Simulation summary

| Compound | Space group | System | measured | Theory | Result |
|---|---|---|---|---|---|
| HfCo3 | R-3m | - | - | r2SCAN with spin-orbit coupling in second variation | r2SCAN m_orb at the site with the largest local moment 0.113 μB |
| LuScVFe3 | P6_3mc | - | - | DFT (r2SCAN) | formation energy -0.09 eV per atom |
| WNi3P4 | P21/m | - | - | r2SCAN+rVV10 | crystal density 7.84 g/cm^3; cohesive energy 5.11 eV per atom; DOS at EF 0.354 per eV per atom |
| YNiAs | P63/mmc | - | - | DFT (r2SCAN) | volume 18.1 Å³ per atom |
| K3Mg3Mn2Zn7P9 | Cm | - | - | DFT (r2SCAN) | highest magnetic moment on any atom 3.95 μB; μ0M 0.00 T; E(lowest non-FM order) − E(FM) -124 meV per magnetic atom |
| Ca6CoPd8Si3 | C2/m | (11-1) facet, spin-restricted | - | DFT (PBEsol) | γ_surf 1.21 J/m^2 |
| SrPb | Cmcm | - | volume = 35.66 Å³/atom (diffraction) | DFT (r2SCAN) | volume 36.5 Å³ per atom |
| AgNbO3 (silver niobate) | R-3 | - | AgNbO3 (phase not stated): density = 6.8 g/cm³ (theoretical (X-ray) density) | DFT (r2SCAN) | crystal density 6.12 g/cm^3; cohesive energy 5.65 eV per atom |
| LaSnTaO6 | P-1 | spin-restricted | - | r2SCAN+rVV10 | volume 13.1 Å³ per atom |
| CoBe3O | P-4m2 | - | - | DFT (r2SCAN) | volume 7.8 Å³ per atom |
| W3Mo3Co4Be2C2 | F-43m | - | - | DFT (r2SCAN) | bulk elastic modulus 271 GPa |
| GeSeS2 | R-3 | - | - | DFT (r2SCAN) | net magnetization 0.00 μB/atom |
| GeSi2Te5 | P2_1/c | - | - | r2SCAN+rVV10 | volume 34.3 Å³ per atom |
| CuIn2Si2N5 | Cmc2_1 | - | - | DFT (r2SCAN) | net magnetization 0.00 μB/atom |
| Sc2TiAl | Cmcm | - | - | DFT (r2SCAN) | formation energy -0.26 eV per atom |
| CuPtCr3Te4 | P3m1 | - | - | DFT (r2SCAN) | formation energy -0.19 eV per atom |